{"formula": "Cd2HgZn2Te5", "sg": "R3m, no. 160", "case": "R3m atomic arrangement with 10% mixed pairs", "xc": "PBEsol", "total energy minus that of the R3m configuration in which 20% of pairs are unlike [meV atom⁻¹]": -0.276}
{"formula": "In8AlGaP6Sb4", "sg": "C2, no. 5", "case": "applied [100]–[010] shear of +4.5%", "xc": "EV93", "theoretical VBM–CBM gap [eV]": 0.39}
{"formula": "Pb2Hg3S2Te3", "sg": "Imm2, no. 44", "case": "under an applied pressure of 6 GPa", "xc": "r2SCAN", "mean atomic volume [Å^3/atom]": 25.3}
{"formula": "Ti3Cu", "sg": "Pm-3m", "case": "+1% biaxial strain in the (110) plane", "xc": "PBEsol", "crystal density [g cm⁻³]": 5.701, "average distance from each atom to its closest neighbor [Å]": 2.726, "minimum first-shell coordination distance d_min of Ti [Å]": 2.726, "first-shell Ti bond distance (max.) [Å]": 2.798}
{"formula": "LaCu2BiO2Se2", "sg": "Cmm2, no. 35", "xc": "HSE06", "theoretical VBM–CBM gap [eV]": 1.88}
{"formula": "PtZn7", "sg": "Fm-3m, no. 225", "case": "+1.5% biaxial strain parallel to (110)", "xc": "r2SCAN", "near-Fermi-level density of states (DOS, window half-width ≈ 0.2 eV) [states/eV per atom]": 0.227}
{"formula": "HfNi4Cd", "sg": "F-43m", "xc": "HSE06", "ν (Hill average)": 0.318, "longitudinal sound speed in the polycrystalline material [km s⁻¹]": 4.990, "aggregate shear-wave velocity V_S [km s⁻¹]": 2.575, "Θ_D (elastic) [K]": 363.3}
{"formula": "Fe6PtNi", "sg": "P4/mmm, no. 123", "case": "P4/mmm atomic arrangement with 33% mixed pairs", "xc": "PET-OMat-S (machine-learned potential)", "remark": "doubtful: it relaxed to a cell whose proportions differ from the given one's by over 8%", "relative energy vs. Fm-3m ordering [meV atom⁻¹]": -14.61}
{"formula": "Na2ZnSnCl6", "sg": "R3, no. 146", "xc": "PET-OMat-S (machine-learned potential)", "E_f [eV per atom]": -1.50}
{"formula": "Hf5Ga3", "sg": "P4/mmm, no. 123", "xc": "N12", "E_f [eV per atom]": -0.39, "measured": "Hf5Ga3 (P63/mcm): formation enthalpy = -360 kJ/mol (give or take 0.022, by direct synthesis calorimetry)"}
{"formula": "Ca2ZnNSb", "sg": "P21/m, no. 11", "case": "-0.5% biaxial strain parallel to (100)", "xc": "PBEsol", "mean atomic volume [Å^3/atom]": 21.2}
{"formula": "BaCuZn2", "sg": "Cmcm", "xc": "PBEsol", "mean atomic volume [Å^3/atom]": 21.8}